First-principles data

[GGA-PBEsol] HgO [P63mc]: average volume per atom = 17.2 A^3/atom [expt.: HgO (Imm2): volume 16.13 Å³/atom (diffraction)]
[N12] Nb2Al [Fmmm]: average volume per atom = 16.9 A^3/atom
[PET-MAD-S 1.6+D3(BJ) (machine-learned potential)] CsMg4PAs2 [P4/mmm]: average volume per atom = 25.5 A^3/atom
[GGA-PBEsol] Cu2CdTiS2Se2 [C2]: average volume per atom = 21.0 A^3/atom